Crystal, Symmetry, System, Method, Remark, Computed bandgap energy [eV], measured
layered LiCoO2, R-3m, +3% biaxial strain in the (0001) plane, PBEsol+U, -, 2.3, -
SbI3, P63, -3.6% uniaxial strain along [11-20], r²SCAN+D3(BJ), -, 1.8, unstrained SbI3 (R-3): band gap 2.3 eV
AuCu2Sn3 intermetallic, Cm, -, DFT (LDA), -, 0.0, -
rock-salt LiBr, Fm-3m, under 20 GPa pressure, hybrid DFT (HSE06), -, 6.9, "LiBr (rock salt, Fm-3m) at ambient pressure: band gap 7.6 eV (mostly low-temperature values)"
strontium zirconium oxide SrZrO3, Pnma, +2.25% (001) biaxial strain, DFT (PBE), -, 3.6, -
lanthanum scandium oxide LaScO3, P3m1, -, hybrid DFT (HSE06), -, 5.2, LaScO3 (Pnma): band gap 6.0 eV (onset of optical conductivity)
rock-salt SrTe, -, -, GW (G₀W₀@PBE), -, 2.7, smallest direct gap 3.6 eV (optical spectroscopy)
yttrium scandium nitride YSc2N3, P-3m1, uniaxially strained by -1.6% along [1-100], hybrid DFT (HSE06), "doubtful: the step to a band edge, which was taken from another method's bands, may not hold here", 0.9, -
wurtzite MgTe, -, -1.5% (10-10) biaxial strain, HSE06@PBE, -, 3.1, "unstrained MgTe (β, wurtzite, P63mc): band gap 3.49 eV (direct)"
B1 MgO, -, -, PBE0@PBE, -, 7.3, band gap 7.83 eV
BiInSe2Te, R3m, -, vdW-DF-C09, -, 0.3, -
LiFeP, P4/nmm, +3% uniaxial strain along [001], vdW-DF2, -, 0.0, -
PbO, P4/nmm, on the lattice of SnO, DFT (LDA), -, 0.2, "unstrained PbO (litharge (α, tetragonal), P4/nmm): band gap 1.9 eV"
cubic perovskite CsCaF3, -, -, DFT (PBEsol), -, 7.1, -
CoNi3Si4, R3, -1.5% biaxial strain in the (0001) plane, DFT (PBEsol), -, 0.0, -
ordered Ge0.375Si0.625, Amm2, -, DFT (r2SCAN), -, 0.7, -
K2CdSe2O6, R-3m, -0.5% biaxial strain in the (0001) plane, HSE06@PBE, -, 5.1, "unstrained K2CdSe2O6 (R-3m): band gap 4.77 eV (powder, UV-vis diffuse reflectance)"
tantalum tungsten zirconium carbide Ta4WZr2C7, Cm, cell parameters taken from Ta4WTi2C7, WC, -, 0.0, -
ordered CdS0.8Se0.2, Imm2, uniaxially strained by +2.4% along [001], HSE06@PBE, -, 1.7, -
lanthanum zinc tin arsenide LaZn2SnAs, P4/nmm, -, DFT (PBE), -, 0.0, -
cesium tin cadmium iodide Cs2SnCdI6, P4/m, -, GLLB-SC, -, 1.2, -
cubic K2TeBr6, -, -, HSE06@PBE, -, 2.6, K2TeBr6 (P21/c): optical gap 2.17 eV (optical)
ordered Zr0.5Ti0.5O2, P4/mmm, -, HSEsol, -, 2.7, "Zr0.5Ti0.5O2 (alloy, Pbcn): band gap 3.65 eV (diffuse reflectance at room temperature)"
Sr2ZrTiO6, Pmm2, -, DFT (PBE), -, 2.6, -